Simulation summary

Formula & Symmetry & System & Functional & Average volume per atom [Å³ per atom] & expt. \\
\hline
InGaN2 & Cm & +1.6% uniaxial strain along [100] & GFN1-xTB (tight binding) & 15.0 & - \\
A15 Nb3Ge & - & biaxially strained by +1% in the (110) plane & PET-OMat-S (machine-learned potential) & 17.5 & unstrained Nb3Ge (Pm-3n): volume = 17.25 Å³/atom (diffraction) \\
PbSnO3 & Amm2, orthorhombic & - & CHGNet 0.3.0 (machine-learned potential) & 14.4 & PbSnO3 (Fd-3m): volume = 15.39 Å³/atom (diffraction) \\
GeSi3O8 & C2/m & +1% biaxial strain in the (100) plane & rigid-ion Morse (force field) & 8.7 & - \\
SrCaTi2O6 & Imm2, orthorhombic & - & rigid-ion Morse (force field) & 11.7 & - \\
ordered Hf0.25Ti0.75O2 & Pmmm, orthorhombic & - & DFT-PBEsol & 9.5 & - \\
LiHgP & F-43m, cubic & biaxially strained by +1% in the (111) plane & PBE+D3(BJ) & 18.9 & - \\
In2GaSb3 & P-3m1 & - & DFT-PBEsol & 26.0 & - \\